Computed values

| crystal | space group | case | theory | result | experiment |
|---|---|---|---|---|---|
| ScZnSe₂ | P4/mmm | - | DFT-LDA | volume 19.1 Å^3/atom | - |
| Al₂RuTi | F4̄3m | +2.4% biaxial strain in the (001) plane, other dimensions held | PBE0 | calculated minimum direct energy gap 1.448 eV | - |
| Sr₂SBr₂ | C2/m | - | PET-MAD-S 1.6+D3(BJ) (machine-learned potential) | highest Gamma-point phonon wavenumber of the calculated cell 240.0 cm^-1 | - |
| PdMoTi₂ | Fm3̄m | - | MS2 | average DOS within approximately ±0.2 eV of the Fermi level 0.417 states/eV per atom; Fermi-surface average of v_F 3.584 10⁵ m/s | - |
| TiW₂Ta | C2/m | - | HISS | average DOS within approximately ±0.2 eV of the Fermi level 0.696 states/eV per atom; Fermi-surface average of v_F 5.584 10⁵ m/s | - |
| silver thioaluminate | P3m1 | +1.5% biaxial strain in the (0001) plane | HISS | calculated minimum direct energy gap 3.603 eV | unstrained AgAlS2 (I-42d): band gap = 3.13 eV (single crystal, room-temperature gap) |
| Ba4N2HCl | R-3m | - | HSE06 hybrid DFT | Θ_D (elastic) 225.7 K | - |
| KNaTa2O6 | Fm-3m | - | r2SCAN meta-GGA | calculated minimum direct energy gap 2.669 eV | - |
| CoFe₄Cr | F4̄3m | on the lattice of CrFe4Pd | HSEsol | calculated band-gap energy 0.00 eV | - |
| niobium(IV) telluride | R3m | - | r²SCAN+rVV10 | volume 27.1 Å^3/atom | NbTe2 (C2/m): volume = 26.20 Å³/atom (diffraction) |
| MgGeAsP | I2₁2₁2₁ | - | DFT-LDA | m_e* 0.12 mₑ | - |
| MgGeN2 | Cm | - | GGA-PBEsol | low-frequency dielectric constant 9.6 | - |